{"formula": "SrPt2SiAl", "sg": "I-4m2", "case": "on the lattice of SrPt2GaAl", "xc": "r²SCAN", "ρλ along the c-axis [10⁻¹⁶ Ω m²]": 35.52}
{"formula": "RuRhPtAl3", "sg": "Amm2", "xc": "HSE", "cell volume per atom [Å^3/atom]": 13.4}
{"formula": "HfIn2Al", "sg": "I-4m2", "xc": "HSE", "cell volume per atom [Å^3/atom]": 20.5}
{"formula": "Mg4MnSe2Te3", "sg": "Imm2", "xc": "HSEsol", "remark": "not the ground state", "cell volume per atom [Å^3/atom]": 29.7}
{"formula": "LaLuS2F2", "sg": "C2/m", "xc": "r²SCAN", "static εr": 31.7}
{"formula": "BeSn4SSe4", "sg": "R3m", "case": "on the lattice of BeZn4SSe4", "xc": "HSE", "N(E) within ~0.2 eV of EF [states/eV per atom]": 0.188}
{"formula": "CuAg3Br4Cl4", "sg": "C2/m", "xc": "rVV10", "density ρ [g cm⁻³]": 4.530, "⟨dNN⟩ [Å]": 2.489, "lattice parameter along the a axis [Å]": 13.73, "c [Å]": 7.280, "angle between the a and c axes of the conventional cell [degrees]": 121.3}
{"formula": "tilasite (CaMgAsO4F)", "case": "at 12 GPa", "xc": "r2SCAN+D3(BJ)-ATM", "cell volume per atom [Å^3/atom]": 10.9, "experimental value": "CaMgAsO4F (C2/c) at ambient pressure: volume = 12.11 Å³/atom (diffraction)"}
{"formula": "BaSrCuAg", "sg": "F-43m", "xc": "MS-PBEl", "N(E) within ~0.2 eV of EF [states/eV per atom]": 0.780, "Fermi-surface average of vF [10⁵ m/s]": 4.883}
{"formula": "Hg3PbS3Te", "sg": "Pmn21", "xc": "HSEsol", "cell volume per atom [Å^3/atom]": 27.1}
{"formula": "NiPt5Cu4Ga2", "sg": "C2/m", "case": "at 12 GPa", "xc": "MACE-MPA-0 (machine-learned potential)", "remark": "without LO-TO splitting", "maximum zone-center phonon frequency (no LO-TO splitting) [cm^-1]": 258}
{"formula": "Ba2SeTe", "sg": "P4/mmm", "xc": "GGA-PBEsol", "cell volume per atom [Å^3/atom]": 38.8}
{"formula": "Pb6SSe4Te", "sg": "P3m1", "xc": "GGA-PBEsol", "elastic stiffness c33 [GPa]": 75.31, "elastic stiffness c44 [GPa]": 47.65, "VRH Poisson's ratio": 0.262, "longitudinal sound speed in the polycrystalline material [km/s]": 3.343, "transverse sound velocity vt of the polycrystalline aggregate [km/s]": 1.898, "Debye temperature from elastic constants [K]": 205.2}
{"formula": "Cu2ZnBr4", "sg": "P-42m", "xc": "r²SCAN", "cell volume per atom [Å^3/atom]": 25.2}
{"formula": "CaMgTl2Cl6", "sg": "R-3", "xc": "GGA-PBEsol", "cell volume per atom [Å^3/atom]": 26.3}
{"formula": "BaMgC2O6", "sg": "R-3", "xc": "HSE", "calculated direct band gap [eV]": 6.393}
{"formula": "In3GaBi4", "sg": "P-4m2", "xc": "HSEsol", "calculated E_gap [eV]": 0.00}
{"formula": "CsRbOsO4", "sg": "I-4", "xc": "LDA", "me* [m0]": 2.73}
{"formula": "Sr4B2O6BrCl", "sg": "P3m1", "case": "on the lattice of Ba4B2O6BrCl", "xc": "HSE", "calculated E_gap [eV]": 4.52}
{"formula": "B3As2Sb", "sg": "Imm2", "case": "+2.4% biaxial strain in the (010) plane, other dimensions held", "xc": "GGA-PBEsol", "remark": "doubtful", "static εr": 11.1}
{"formula": "RuRh2Pt", "sg": "I-4m2", "case": "+1.5% uniaxial strain along [001]", "xc": "r²SCAN", "remark": "without LO-TO splitting", "maximum zone-center phonon frequency (no LO-TO splitting) [cm^-1]": 208}
{"formula": "HfMo2PtS8", "sg": "C2/m", "xc": "r²SCAN", "B0 [GPa]": 51}
{"formula": "In5P4Sb", "sg": "I-4", "xc": "GFN1-xTB (tight binding)", "cell volume per atom [Å^3/atom]": 27.8}
{"formula": "BaCaMg", "sg": "I4mm", "case": "+1% biaxial strain in the (110) plane", "xc": "r²SCAN", "cell volume per atom [Å^3/atom]": 42.9}
{"formula": "PdTe2", "sg": "P-3m1", "case": "-2.25% uniaxial strain along [0001], other dimensions held", "xc": "r²SCAN", "lowest optical-branch frequency at the BZ center (negative for an imaginary mode) [cm^-1]": 74.73}
{"formula": "NiTe", "sg": "R-3m", "xc": "HSE", "calculated E_gap [eV]": 0.00}
{"formula": "Zr2Zn3Ga", "sg": "Pmm2", "xc": "HSE12s", "cell volume per atom [Å^3/atom]": 17.4}
{"formula": "BeAg2PbO4", "sg": "I-4", "xc": "rSCAN", "N(E) within ~0.2 eV of EF [states/eV per atom]": 0.415}
{"formula": "CsLiZrF6", "sg": "P312", "xc": "LDA", "remark": "doubtful: it includes the strain energy of another functional's geometry", "ΔEf [eV atom⁻¹]": -3.59}
{"formula": "La4AlGa3", "sg": "Cm", "case": "+2% biaxial strain in the (001) plane, other dimensions held", "xc": "r²SCAN", "remark": "without LO-TO splitting", "maximum zone-center phonon frequency (no LO-TO splitting) [cm^-1]": 251}
{"formula": "Ga2AlAsSb2", "sg": "P3m1", "case": "+0.75% uniaxial strain along [0001]", "xc": "LAK", "cell volume per atom [Å^3/atom]": 28.6}
{"formula": "Ca6AlGa3As8", "sg": "P1", "xc": "GW (G₀W₀@r2SCAN)", "calculated E_gap [eV]": 1.62}